{"compound": "Pb₄Zn₂Se₅Te", "space_group": "P3̄m1", "system": "at the lattice parameters of Pb₄Cd₂Se₅Te", "method": "r2SCAN+SOC", "density of states within about 0.4 eV of the Fermi level [states/eV per atom]": 0.073}
{"compound": "Y₂ScNa₃O₆", "space_group": "C2/m", "method": "GGA-PBEsol", "remark": "without LO-TO splitting", "top optical phonon [cm-1]": 503}
{"compound": "Ag₂HgGeS₂Te₂", "space_group": "Fmm2", "system": "at the lattice parameters of Ag₂HgSnS₂Te₂", "method": "HSE06", "remark": "doubtful", "computed band gap [eV]": 0.37}
{"compound": "CsSiS3", "space_group": "P-1", "system": "on the lattice of CsSiSe3", "method": "r²SCAN", "lowest optical phonon at the zone centre (negative if imaginary) [cm⁻¹]": 22.53}
{"compound": "Ga₃ScO₆", "space_group": "R3̄", "method": "r²SCAN", "lattice constant a [Å]": 8.519, "lattice constant c [Å]": 10.03, "density [g/cm³]": 5.533, "mean distance to the nearest neighbour [Å]": 1.931, "mean distance from Sc to its 6 nearest neighbours [Å]": 2.060}
{"compound": "TlSe-type In₀.₅Ga₀.₅Te", "system": "biaxial ε_∥ = -1%, (110) plane", "method": "LAK", "computed band gap [eV]": 0.15}
{"compound": "Ba2ZrGeO6", "space_group": "Fm-3m", "method": "GGA-PBEsol", "computed band gap [eV]": 3.90}
{"compound": "GaBNAs", "space_group": "P6̄m2", "system": "biaxial ε_∥ = -0.5%, (0001) plane", "method": "HSE06+D3(BJ)", "computed smallest direct gap [eV]": 0.612}
{"compound": "K₃Cu₂AgC₆", "space_group": "C2/m", "method": "r²SCAN", "static permittivity": 5.9}
{"compound": "AgSbSe", "space_group": "Pnma", "method": "HSE06", "remark": "doubtful: it includes the strain energy of another functional's geometry", "energy of formation [eV/atom]": -0.17}
{"compound": "ScNi₂Si₂", "space_group": "Fmmm", "method": "GGA-PBEsol", "bulk modulus [GPa]": 156}
{"compound": "barium orthovanadate", "space_group": "R3̄m", "system": "under 8 GPa", "method": "r²SCAN", "change in volume [%]": -8.007}
{"compound": "ZrTiCu", "space_group": "Imma", "method": "OFR2", "density of states within about 0.2 eV of the Fermi level [states/eV per atom]": 1.556}
{"compound": "ZnIn2TiO6", "space_group": "R3", "method": "mBEEF", "volume [Å³/atom]": 12.1}
{"compound": "MgIn₂SeS₂Te", "space_group": "P1", "method": "SevenNet-0 (machine-learned potential)", "shear modulus (Hill average) [GPa]": 12.10, "Young's modulus (Hill average) [GPa]": 31.34, "Poisson's ratio (Hill average)": 0.296, "longitudinal speed of sound in a polycrystal [km/s]": 3.132, "transverse speed of sound in a polycrystal [km/s]": 1.687, "elastic Debye temperature [K]": 181.9}
{"compound": "PtSe2", "space_group": "Fd-3m", "method": "GFN1-xTB (tight binding)", "volume [Å³/atom]": 22.1, "experimental value": "PtSe2 (P-3m1): volume = 20.18 Å³/atom (diffraction)"}